formula, space group, method, formation enthalpy [eV atom⁻¹], lab value
AgBiGe2Se6, C2/c, r2SCAN+rVV10, -0.25, -
ScCr2Al4, I4/mmm, r2SCAN meta-GGA, -0.29, -
intermetallic VRh2Al3, "P4/mmm, No. 123", r2SCAN meta-GGA, -0.84, -
cesium gold chloride (Cs6AuCl5), "C2/m, No. 12", r2SCAN+rVV10, -1.95, -
potassium plutonium titanium oxide (KPuTiO5), "C2/c, No. 15", r2SCAN meta-GGA, -2.96, -
CrPaAsO6, "P-31c, No. 163", r2SCAN+U, -2.33, -
W3MoTe2Se4S2, "P3m1, No. 156", r2SCAN+rVV10, -0.53, -
barium yttrium uranium oxide (Ba2YUO6), "I4/m, No. 87", r2SCAN+U, -3.60, -
Li6H4O, "Cmcm, No. 63", r2SCAN meta-GGA, -0.83, -
La8CSe4S3, R-3m, r2SCAN+rVV10, -2.11, -
CaAg2(CO3)2, "P-3, No. 147", r2SCAN+rVV10, -1.53, -
K2PoTeO6, "Fm-3m, No. 225", r2SCAN meta-GGA, -1.42, -
vacancy-ordered double perovskite Cs2TeBr6, "Fm-3m, No. 225", r2SCAN+rVV10, -1.25, -
gallium sulfide (Ga2S3), "P2_1/c, No. 14", r2SCAN meta-GGA, -0.75, "Ga2S3 (Cc): formation enthalpy -516 kJ/mol (298 K, thermochemical tables)"
ScTa4Ru5, P4/mmm, r2SCAN meta-GGA, -0.47, -
Ca2Au3Al4Sn, P-4m2, r2SCAN meta-GGA, -0.59, -